formula, space group, case, lab value, theory, remark, result
KBe2BO3Br2, R32, -, -, HSE06@PBE, -, theoretical min. direct gap 6.057 eV
Cs2 F6 Pd1, "Fm3̄m, cubic", -, -, vdW-DF, -, CBM effective mass 4.63 m_0
Pb2Hg2SSe3, R3m, -, -, SG4, -, mean atomic volume 32 A^3/atom
Br2 Cl2 K2 Mg1, "I4/mmm, tetragonal", -, -, DD-RSH-CAM, -, theoretical min. direct gap 7.676 eV
zirconium(IV) selenide (ZrSe₂), -, "2D sheet, in the ZrS₂ lattice", -, r2SCAN, -, theoretical E_g 0.5 eV
Ba2SrCaSe3S, Pm, -, -, HSE06, -, unit cell dimension a 7.737 Å; b 4.457 Å; unit-cell edge length c 7.757 Å; volumetric mass density 4.423 g cm⁻³; ⟨d_NN⟩ 3.091 Å
Cu1 O2 Pt1, "R3̄m, rhombohedral", -, -, PBEsol, -, heat of formation -0.5 eV/atom
ferroelectric lithium metatantalate, "R3c, rhombohedral", -1% [11̄00] uniaxial strain, -, HSE06, -, mean ε_trans 0.202 %
Ba3Ni2O5, Cmmm, on the lattice of Sr3Ni2O5, -, BEEF-vdW, -, density of states within about 0.2 eV of the Fermi energy 0.626 states/eV per atom; spin polarisation in the vicinity of the Fermi level -23.12 %; highest spin moment of any atom 0.152 Bohr magnetons
Al1 In6 Sb7, "R3m, rhombohedral", +0.75% [11̄00] uniaxial strain, -, PBEsol, -, energy difference ΔE with respect to the unstrained lattice 0.335 meV atom⁻¹; axial stress under uniaxial loading (tensile positive) 0.433 GPa
Ag1 As1 Ca1, "P6̄m2, hexagonal", -, -, MS-PBEl, -, density of states within about 0.2 eV of the Fermi energy 0.218 states/eV per atom; Fermi velocity averaged over the Fermi surface 4.331 10⁵ m/s; energy relative to the P63mc phase 55.75 meV atom⁻¹
C4 Hf5 O1, "R3̄m, rhombohedral", -, -, HSE12s, -, mean atomic volume 12 A^3/atom
C₂₂H₁₈N₄O₆S₂, "P2₁/c, monoclinic", -, -, CAM-B3LYP, "doubtful: the k-mesh, or the interpolation on it, may be too coarse", theoretical min. direct gap 4.512 eV
Ruddlesden-Popper Sr2TiO4, I4/mmm, +1% biaxial strain in the (001) plane, "unstrained Sr2TiO4 (I4/mmm): highest zone-centre phonon = 578 cm⁻¹ (powder, Raman)", PBEsol, without LO-TO splitting, highest Γ-point phonon frequency 566 cm^-1
Al6 Co1 Ni2 Ru1, "P3m1, trigonal", -, -, SevenNet-0 (machine-learned potential), without LO-TO splitting, highest Γ-point phonon frequency 331 cm^-1
ordered Cd₀.₈Zn₀.₂O, "R3m, rhombohedral", -, -, PBEsol, -, spectral reflectance at 589 nm 15.28 %; refractive index at 589 nm 2.050; Im(ñ) at 589 nm 0.614; refractive index at 193 nm 1.877; Im(ñ) at 193 nm 0.685
Ge1 Hf1, "P6₃/mmc, hexagonal", -, -, optB88-vdW, -, heat of formation -0.5 eV/atom
Bi1 In1 Sc1, "P4/nmm, tetragonal", -, -, PBEsol, -, heat of formation -0.4 eV/atom
Co1 Ir1 Ta1 Zn1, "F4̄3m, cubic", -, -, PBEsol+SOC, -, density of states within about 0.2 eV of the Fermi energy 0.473 states/eV per atom; highest spin moment of any atom 0.873 Bohr magnetons; magnitude of the largest atomic orbital magnetic moment 0.025 Bohr magnetons
Al4 Ga2 P3 Sb3, "P4̄m2, tetragonal", "(001) biaxial strain, ε_∥ = -3.6%, ε_⊥ = 0", -, PBEsol+D3(BJ), -, theoretical min. direct gap 0.438 eV
Ti5Ta4Pt, P4/mmm, -, -, MACE-MPA-0 (machine-learned potential), -, Hill-averaged shear modulus G_H 26.42 GPa; VRH Young's modulus 74.60 GPa; elastic modulus C11 168.6 GPa; elastic modulus C12 146.2 GPa; elastic modulus C13 127.3 GPa; elastic modulus C33 144.9 GPa
Sc2Pd3Ag, P4mm, -1% biaxial strain in the (001) plane, -, MACE-MPA-0 (machine-learned potential), -, energy difference ΔE with respect to the unstrained lattice 1.470 meV atom⁻¹; average in-plane stress (tensile positive) -1.335 GPa
Br1 Cl2 Cs3, "P3̄m1, trigonal", -, -, PBEsol+D3, -, heat of formation -2.3 eV/atom
CuC2N3, Pnma, "+2% biaxial strain in the (001) plane, other dimensions held", -, SevenNet-0 (machine-learned potential), doubtful: it relaxed to a cell whose proportions differ from the given one's by over 8%, average in-plane stress (tensile positive) 0.724 GPa